crystal, symmetry, case, functional, remark, highest phonon wavenumber at q = 0 (without LO–TO splitting) [cm-1], expt.
Al2TeSe4, #87, -, r2SCAN meta-GGA, without LO-TO splitting, 419, -
ordered Sn0.5Si0.125Ge0.375, #160, -, r2SCAN meta-GGA, without LO-TO splitting, 327, -
strontium tungstate, #166, -, r2SCAN meta-GGA, without LO-TO splitting, 832, SrWO4 (I41/a): highest zone-centre phonon = 921 cm⁻¹ (room-temperature Raman scattering)
Ba2TiSnO6, #225, under 6 GPa, DFT (PBEsol), without LO-TO splitting, 794, -